Simulation summary

| Formula | Space group | Case | Functional | Volume [A^3/atom] | experiment |
|---|---|---|---|---|---|
| SnSi7 | P-43m | +0.5% uniaxial strain along [110] | DFT-r2SCAN | 21.8 | - |
| antiperovskite Lu3InN | #221 | - | SevenNet-l3i5 (machine-learned potential) | 20.6 | volume 20.39 Å³/atom (diffraction) |
| intermetallic Ce3Tl | #221 | +2% equibiaxial strain in (001) | SevenNet-0 (machine-learned potential) | 28.6 | - |
| intermetallic BaAg5 | #191 | -1.6% equibiaxial strain in (0001) | DFT-PBEsol | 21.3 | unstrained BaAg5 (P6/mmm): volume 22.42 Å³/atom (diffraction) |
| body-centered cubic silver | - | - | DFT-PBEsol | 16.8 | Ag (Fm-3m): volume 17.06 Å³/atom (diffraction) |
| Sc5GaN6 | P-6m2 | - | PET-OMAD-S (machine-learned potential) | 12.8 | - |
| scandium iron germanide (ScFeGe) | #189 | - | DFT-PBEsol | 15.3 | - |
| B1 germanium carbide | - | -3% equibiaxial strain in (001) | DFT (LDA) | 9.9 | - |
| Hf2N2O | #15 | -2% equibiaxial strain in (001) | SevenNet-0 (machine-learned potential) | 12.4 | - |
| scandium indium gallium nitride (Sc2InGa3N6) | #8 | - | DFT-r2SCAN | 11.2 | - |
| hafnium zirconium niobium oxide (HfZr2NbO8) | #115 | -1% equibiaxial strain in (110) | MACE-MPA-0 (machine-learned potential) | 11.2 | - |
| ordered InP0.375As0.625 | #6 | Pm ordering, 42% unlike pairs | SevenNet-0 (machine-learned potential) | 28.2 | - |
| HfWN2 | P4/mmm | - | DFT-PBEsol | 10.7 | - |
| AgSbS2 (silver antimony sulfide) | #47 | +2.4% equibiaxial strain in (001) | DFT-PBEsol | 24.4 | unstrained AgSbS2 (C2/c): volume 23.17 Å³/atom (diffraction) |
| LuNi2Si2 | I4/mmm | - | DFT-PBEsol | 14.1 | - |
| H2CdO2 | Cm | - | SevenNet-0+D3(BJ) (machine-learned potential) | 10.0 | volume 9.85 Å³/atom (diffraction) |